[DFT-PBEsol] BeK2F4 (I-42m): electron effective mass = 0.64 m₀
[DFT (LDA)] HfCo4Ge6 (I-42m), -0.5% uniaxial strain along [110]: density of states N(E) averaged over approximately EF ± 0.4 eV = 0.519 states/eV per atom
[DFT (LDA)] YCrPd6 (P4/mmm) (remark: not the ground state): minimum optical phonon frequency ω_min at the Γ point (imaginary modes negative) = 103.2 1/cm
[DFT-PBEsol] TiW2TaCo8 (P3m1): net magnetization = 0.16 Bohr magnetons per atom
[PET-MAD-S 1.6 (machine-learned potential)] Hf10Ga6N (P-31m): Hill-averaged shear modulus GH = 75.27 GPa, VRH Young's modulus = 184.9 GPa, stiffness matrix element C11 = 243.1 GPa, stiffness matrix element C12 = 75.65 GPa, stiffness matrix element C13 = 60.68 GPa, stiffness matrix element C33 = 163.4 GPa
[r2SCAN+D3(BJ)] C14H14N4O6 (P-1): unit cell dimension a = 3.638 angstrom, lattice constant b = 7.403 angstrom, c = 12.35 angstrom, mass per unit volume = 1.685 g/cm^3, average nearest-neighbor distance ⟨dNN⟩ = 1.135 angstrom; vs observed: a = 3.671, b = 7.603, c = 12.478 Å (single crystal, 100 K, single-crystal X-ray diffraction, on the paper's own axes)
[DFT-r2SCAN] TiSi2C3 (Cmc21): electron effective mass = 1.35 m₀
[DFT-r2SCAN] Sn3Ge3Se5Te (P4mm), +1.6% biaxial strain in the (001) plane, other dimensions held: energy difference ΔE with respect to the unstrained lattice = 5.318 meV atom⁻¹, average in-plane stress (σxx + σyy)/2 (tensile > 0) = 2.053 GPa